Simulation summary

ordered Na0.5Li0.5CaMnV2P3O12 (P1) was studied in r2SCAN+U, where its volume equals 11 Å³/atom.
Within r2SCAN+rVV10, zinc-blende ZnO is found to have a volume of 12 Å³/atom. In experiments on ZnO (P63mc), the volume is 11.80 Å³/atom (diffraction).
LaMn2Ni3 (Cmmm) was studied in r2SCAN, where its volume equals 16 Å³/atom.
Within r2SCAN, Rb2MgAu9 (Pmm2) is found to have a volume of 22 Å³/atom.
Zr2N2Po (Pnma) was studied in r2SCAN+rVV10, where its volume equals 19 Å³/atom.
WO3 (Pnma) was studied in HSE06, where its volume equals 15 Å³/atom. In experiments on WO3 (P21/c), the volume is 13.24 Å³/atom (diffraction).
Pd2ZrTe4 (P3m1) was studied in vdW-DF-cx, where its volume equals 24 Å³/atom.
Within r2SCAN, TeSeO4 (Pmc21) is found to have a volume of 15 Å³/atom. Experimentally, TeSeO4 (P1) has a volume of 15.14 Å³/atom (diffraction).
RaMo6O12 (I4/m) was studied in HSE06, where its volume equals 12 Å³/atom.
Ti6AgHg (Pm-3) was studied in r2SCAN+rVV10, where its volume equals 17 Å³/atom.
Pt4CuAl (Cmmm) was studied in PBEsol, where its volume equals 14 Å³/atom.
Pt5Sb3 (Pbam) was studied in r2SCAN, where its volume equals 19 Å³/atom.